DFT results

GeSi5N8 (Pm), -2% biaxial strain in the (001) plane by MACE-MPA-0+D3(BJ) (machine-learned potential) → volume 10.5 Å³/atom
SnSSe (P63mc), at 1 GPa by LDA → calculated band gap 0.00 eV; vs experimental value: SnSSe (alloy, P-3m1): band gap = 1.59 eV (nanostructure, diffuse reflectance)
SnCoCu₂ (Fm3̄m, #225), at 2 GPa by r2SCAN → change in volume -1.388 %
La2YAl3O9 (Cmmm), +1.6% biaxial strain in the (001) plane, other dimensions held by PBE → mean distance to the nearest neighbour 2.062 Å, shortest distance from Al to its first shell of neighbours 1.892 Å, longest distance from Al to its first shell of neighbours 1.942 Å
SnNiMn₅Ge (Amm2, #38), -0.5% uniaxial strain along [001] by PBE → longest distance from Ni to its first shell of neighbours 2.795 Å, mean transverse strain 0.140 %
AlGaNAs (Pmm2, #25), -2% uniaxial strain along [001] by PBE → density of states within about 0.2 eV of the Fermi level 0.127 states/eV per atom
Sn₃In₂Au₃Pd₂ (P2/m, #10) by PET-OMat-S (machine-learned potential) (remark: doubtful: it relaxed to a cell whose proportions differ from the given one's by over 8%; without LO-TO splitting) → highest zone-center phonon frequency 146 cm-1
NbSe₂ (P6₃/mmc, #194), at 1 GPa by PBE+D3(BJ) → lattice constant a 3.410 Å, lattice constant c 12.04 Å, density 6.871 g/cm³, mean distance to the nearest neighbour 2.588 Å, shortest distance from Se to its first shell of neighbours 2.588 Å, longest distance from Se to its first shell of neighbours 2.588 Å; vs experimental value: NbSe2 (2Ha-NbS2 type, P63/mmc) at ambient pressure: a = 3.444, c = 12.552 Å; NbSe2 (hexagonal, P63/mmc) at ambient pressure: density = 6.3 g/cm³ (298 K)
AlAuTe₂ (R3m, #160) by PBE → volume 32.5 Å³/atom
rocksalt LiCl, +3% biaxial strain in the (111) plane by PBEsol (remark: without LO-TO splitting) → highest zone-center phonon frequency 180 cm-1; vs experimental value: LiCl (Fm-3m): highest zone-centre phonon = 201 cm⁻¹ (film, far-infrared transmission)
Cu2WS2Se2 (Fmm2) by PBE0 → calculated band gap 2.65 eV
CrAuO₂ (R3̄m, #166), on the lattice of AgCrO2 by PBE → largest spin moment on one atom 2.421 μB
TaTiN (Cmmm, #65) by PBE → density of states within about 0.2 eV of the Fermi level 0.555 states/eV per atom
Zn2SiO4 (I4/mmm) by r2SCAN → calculated band gap 2.06 eV; vs experimental value: Zn2SiO4 (willemite, R-3): band gap = 5.4 eV
Ba2RuNbO6 (P4/mmm) by vdW-DF2 → density of states within about 0.2 eV of the Fermi level 0.290 states/eV per atom, spin polarisation near the Fermi level -44.24 %, largest spin moment on one atom 0.810 μB
Ti2Se2STe (P3m1), at 2 GPa by PBE+D3(BJ) → volume 20.5 Å³/atom
InNi₂Sb (Fm3̄m, #225) by LDA → density of states within about 0.2 eV of the Fermi level 0.533 states/eV per atom, mean Fermi velocity 4.832 10⁵ m/s
LiNaB₂O₄ (I4̄, #82) by PBE (remark: doubtful) → hole mass (harmonic mean over directions) 3.443 m_e
TaTiS₄ (Cmmm, #65) by PBEsol → volume 19.4 Å³/atom
ZnGeO₂ (P4mm, #99), on the lattice of SnGeO2 by LDA → mean electron effective mass 0.68 m_e
SrSi₂ (P3̄m1, #164) by PBE+SOC → density of states within about 0.2 eV of the Fermi level 0.221 states/eV per atom, mean Fermi velocity 6.233 10⁵ m/s
Co₂Hf₃Si₃ (Cmcm, #63) by LDA → density of states within about 0.4 eV of the Fermi level 0.720 states/eV per atom
wurtzite MgO (P63mc) by GW (G0W0 from PBE) → calculated smallest direct gap 5.712 eV; vs experimental value: MgO (cubic, Fm-3m): band gap = 7.5 eV
CrPdO₂ (C2/m, #12), +3% biaxial strain in the (001) plane by PBE → net magnetic moment 0.00 μB/atom
Sn7ZnO8 (Pmm2) by HSE06@PBE → calculated band gap 1.17 eV
rhombohedral Al₄C₃ (R3̄m, #166), +1.2% uniaxial strain along [1-100] by MACE-MPA-0 (machine-learned potential) → energy relative to the unstrained cell 1.083 meV/atom, uniaxial stress, positive in tension 2.472 GPa
SrAl2ZrO6 (P4/mmm) by PBE → hole mass (harmonic mean over directions) 0.800 m_e, shear modulus (Hill average) 131.8 GPa, Young's modulus (Hill average) 321.6 GPa, elastic constant C11 345.0 GPa, elastic constant C12 132.9 GPa
fluorite-type CoSi2 (Fm-3m), -1.5% biaxial strain in the (001) plane by LDA → lowest optical phonon at the zone centre (negative if imaginary) 332.1 cm⁻¹
HgCd₄Te₅ (I4̄, #82), +1% biaxial strain in the (001) plane by Stillinger-Weber (force field) → energy relative to the unstrained cell 1.262 meV/atom, mean in-plane stress, positive in tension 0.585 GPa
body-centered cubic Ni by PBE → density 8.888 g/cm³, mean distance to the nearest neighbour 2.424 Å, lattice constant a 2.799 Å, shortest distance from Ni to another atom 2.424 Å; vs experimental value: Ni (bcc, Im-3m): a = 2.82 Å (film, for GaAs(001), epitaxial on GaAs(001), grown at 170 K); Ni (fc cubic, Fm-3m): density = 8.91 g/cm³ (293 K)
Co₃YB₂ (P6/mmm, #191), +2% biaxial strain in the (0001) plane by PBE → strain normal to the (0001) plane -2.011 %
ReMoTe₄ (P6̄m2, #187) by PBEsol → net magnetic moment 0.07 μB/atom